DFT results

formula  space group  system  functional  calculated direct gap E_g,dir [eV]  lab value
rutile tin dioxide  -  -1.5% (001) biaxial strain  HSE06@PBE  2.911  unstrained SnO2 (rutile, P42/mnm): band gap 3.5 eV
ordered Ga0.5In0.5N  #166  cell parameters taken from ScInN2  r2SCAN  0.675  Ga0.5In0.5N (alloy, wurtzite, P63mc): band gap 1.75 eV (film, 295 K, optical absorption)
ScGaN2  P3m1  +3% biaxial strain in the (0001) plane, other dimensions held  PBEsol  1.667  -
half-Heusler hafnium nickel tin  -  -  GW (G0W0@PBE)  1.855  -
zinc-blende ZnTe  -  -  LDA  1.311  band gap 2.26 eV (cubic, 300 K)
ordered Mg0.5Zn0.5O  #166  +3% (0001) biaxial strain  HSE06@PBE  4.345  Mg0.5Zn0.5O (alloy, P63mc): band gap 4.5 eV (film)
rock-salt cesium bromide  #225  -  r2SCAN  4.911  CsBr (Pm-3m): band gap 7.18 eV
rock-salt barium telluride  #225  -  PBE0  3.282  -
antifluorite lithium sulfide  #225  -  LDA  4.378  -
calcium fluoride  #225  -1.5% (001) biaxial strain  HSE06  9.824  unstrained CaF2 (Fm-3m): smallest direct gap 12.1 eV (far-UV reflectance)
zinc-blende cadmium selenide  #216  under 4.5 GPa pressure  GW (G0W0@PBEsol)  1.398  CdSe (sphalerite, F-43m) at ambient pressure: band gap 1.7 eV (300 K, direct)
delafossite CuO2Rh  #166  -  HSE06  3.005  -
C2SiZr  #160  [0001] axis strained uniaxially by +2.25%  HSE06@PBE  1.714  -
α-lithium aluminate  -  -  GW (G0W0@PBE)  9.331  -
zinc silicon nitride  #160  -0.75% (0001) biaxial strain  HSE06@PBE  2.229  -
potassium phosphide  #225  -  HSE06@PBE  1.672  -
ordered In0.5Al0.5N  #160  -1.6% (0001) biaxial strain  r2SCAN  1.191  In0.5Al0.5N (alloy, wurtzite, P63mc): optical gap 2.56 eV (film, sputtered on sapphire, degenerate n-type 10^20-10^21 cm-3, Burstein-Moss shifted)
AlInMgO4  #160  -  RPBE  2.538  -
GaHSiSr  #156  -  GW (G0W0@PBE)  1.653  -
Al2GeMgN4  #82  -  r2SCAN  3.636  -
w-boron nitride  -  +0.8% (11-20) biaxial strain  GW (G0W0@PBEsol)  10.18  BN (hexagonal (h-BN), P63/mmc): smallest direct gap 6.4 eV (film, 300 K, photocurrent spectroscopy)
rock-salt barium selenide  #225  -2% (001) biaxial strain  SCAN  2.454  unstrained BaSe (NaCl structure, Fm-3m): smallest direct gap 3.66 eV (2 K, at X)
AlBAs2  R3m  -  B3LYP  1.749  -
ordered Sn0.25Si0.75  #42  +1% (001) biaxial strain, out-of-plane dimension fixed  r2SCAN0  1.549  -